Computed values

We ran PBEsol on Bi substituting for Hg in Hg2MnS3 (space group I-4m2) (1 in 8) and found that its unit-cell parameter a is 4.043 Å, its unit cell dimension c is 17.50 Å, its avg. dopant–NN distance (4 neighbors) is 2.706 Å and its volume change per atom is 2.429 %.

We ran r²SCAN on Ga substituting for Ge (site 2 of 7) in Ge7Si (space group P3m1) (3.57% Ga) and found that its unit-cell parameter a is 3.975 Å, its unit cell dimension c is 13.09 Å, its avg. dopant–NN distance (4 neighbors) is 2.421 Å and its volume change per atom is -0.017 %.

When Sb substituting for Ge (site 1 of 3) in Ge3Si7 (space group Cm) (1 in 9) is calculated with PBE, the unit-cell parameter a is 13.10 Å, the cell length b is 3.942 Å, the unit cell dimension c is 9.656 Å, the avg. dopant–NN distance (4 neighbors) is 2.603 Å and the volume change per atom is 1.163 %.

We ran PBEsol on P substituting for S in SnNbS2 (space group P6_3/mmc) (1 in 16) and found that its unit-cell parameter a is 3.304 Å, its unit cell dimension c is 17.29 Å, its avg. dopant–NN distance (3 neighbors) is 2.472 Å and its volume change per atom is 0.269 %.

We ran PBE on SrCu3Sn4O12 (space group Im-3) and found that its unit-cell parameter a is 7.802 Å.

When Al4RhCo3 (space group Im-3m) is calculated with PBE, the unit-cell parameter a is 5.792 Å.

We ran PBE+D3(BJ) on Cl substituting for S (next to 3 Mo) in MoW3S2Se6 (space group P3m1) (1 in 6) and found that its unit-cell parameter a is 3.247 Å, its unit cell dimension c is 25.21 Å, its avg. dopant–NN distance (3 neighbors) is 2.500 Å and its volume change per atom is 0.026 %.

We ran rev-vdW-DF2 on MoTaSe3Te (space group P3m1) and found that its unit-cell parameter a is 3.431 Å and its unit cell dimension c is 13.24 Å.

When Li2GaAlO4 (space group C2221) is calculated with PBEsol, the unit-cell parameter a is 7.374 Å, the cell length b is 7.439 Å and the unit cell dimension c is 6.314 Å.

Experimentally, SnSrP (P4/nmm) has a = 4.345, c = 8.942 Å (NbCrN type). We ran PBEsol on SnSrP (space group P4/nmm) and found that its unit-cell parameter a is 4.322 Å, its unit cell dimension c is 8.896 Å, its crystallographic density D_x is 4.742 g/cm³, its average nearest-neighbor distance is 2.646 Å and its shortest nearest-neighbor distance is 2.460 Å.

When Al substituting for Co in Ni3CoSi4 (space group Pm) (under +2% of biaxial strain in the (100) plane (on the ordered crystal's own axes), 1 in 4) is calculated with PBEsol, the unit-cell parameter a is 5.108 Å, the cell length b is 3.304 Å, the unit cell dimension c is 5.738 Å, the avg. dopant–NN distance (10 neighbors) is 2.551 Å and the volume change per atom is 1.217 %.

We ran r²SCAN on Zn substituting for Ga (4-fold site) in Ga3Te4 (space group Fd-3m) (16.7% Zn) and found that its unit-cell parameter a is 11.68 Å, its avg. dopant–NN distance (4 neighbors) is 2.656 Å and its volume change per atom is -1.339 %.

We ran LDA on Cd3SeTe2 (space group P3m1) and found that its unit-cell parameter a is 4.429 Å, its unit cell dimension c is 10.82 Å, its crystallographic density D_x is 6.063 g/cm³, its average nearest-neighbor distance is 2.680 Å and its shortest nearest-neighbor distance is 2.599 Å.

When Si2GeSn (space group P-4m2) is calculated with PBE, the unit-cell parameter a is 4.125 Å and the unit cell dimension c is 5.852 Å.

We ran PBE on AlCuPt2 (space group P4/mmm) and found that its unit-cell parameter a is 3.995 Å and its unit cell dimension c is 3.534 Å.

Experiment gives In2S3 (R-3c) a = 6.561, c = 17.57 Å (diffraction). When In2S3 (space group R-3c) is calculated with PBEsol, the unit-cell parameter a is 6.574 Å and the unit cell dimension c is 17.61 Å.